We ran WC on rhombohedral Al4C3 [R-3m] ((0001)-plane biaxial strain: +3%) and found that its hole effective mass (harmonic mean over directions) is 0.687 m₀.
When tetragonal K2SnBr6 [P4/mnc] is calculated with PBE, the calculated bandgap energy is 1.57 eV.
We ran PBEsol on Ga3Al3N5Sb [Cm] and found that its calculated bandgap energy is 0.00 eV.
When Na2CoGaO4 [C2/m] (uniaxially strained by +2.4% along [010], zero transverse strain) is calculated with HSE03, the calculated bandgap energy is 3.94 eV.
We ran PBEsol on fluorite-type SrBr2 and found that its wavenumber of the lowest-lying optical phonon at the Brillouin zone centre (negative if imaginary) is 107.3 cm^-1, its direction-averaged optical dielectric constant is 3.430, its directionally averaged long-wavelength refractive index is 1.852 and its optical birefringence (extraordinary minus ordinary) is 0.000.
When trirutile-type MgTa2O6 is calculated with HSE06@PBE, the calculated bandgap energy is 4.77 eV. Measurements on it find an optical gap of 4.28 eV (at an unstated temperature, from the absorption edge in transmission, on a single crystal).
When Li4FeF7 [F-43m] is calculated with PBE, the bulk modulus B0 is 55 GPa.
We ran PBE on B2 AlPd [Pm-3m] (+1.6% uniaxial strain along [110]) and found that its density of electronic states g(E) within roughly 0.2 eV on either side of the Fermi level is 0.328 states/eV per atom, its strain energy is 1.554 meV/atom and its uniaxial stress (tension positive) is 2.231 GPa.
When WTeMo2O12 [Cm] (-1% biaxial strain in the (001) plane) is calculated with optB88-vdW, the CBM effective mass is 1.87 m₀.
When lithium formate monohydrate (LiCH3O3) (at p = 1 GPa) is calculated with r2SCAN+D3(BJ), the dilatation ΔV/V is -4.214 %.
When HfSn2S3Se3 [Cm] is calculated with r2SCAN+rVV10, the ⟨dNN⟩ (Hf site, 6-fold coordination) is 2.622 Å.
When InGa2Al2As5 [Cm] (-1% biaxial strain in the (001) plane) is calculated with PBE, the atomic volume is 24.4 A^3/atom.
We ran PBEsol on Hf3Nb5N8 [Fmm2] (+3% (001) biaxial strain, out-of-plane dimension fixed) and found that its ⟨dNN⟩ is 2.228 Å, its shortest N–X distance (X in the first shell) is 2.211 Å and its distance from N to its farthest first-shell neighbor is 2.293 Å.
When Li2TaNbO6 [P4/mmm] is calculated with r2SCAN (remark: doubtful), the CBM effective mass is 0.42 m₀.
We ran PET-OMAD-S (machine-learned potential) on TaNbC2 [P-6m2] and found that its wavenumber of the lowest-lying optical phonon at the Brillouin zone centre (negative if imaginary) is 100.8 cm^-1.
When MgCdF4 [Cmmm] (constrained to the MgZnF4 lattice) is calculated with SevenNet-l3i5 (machine-learned potential) (remark: without LO-TO splitting), the highest phonon wavenumber at q = 0 (without LO–TO splitting) is 629 cm^-1.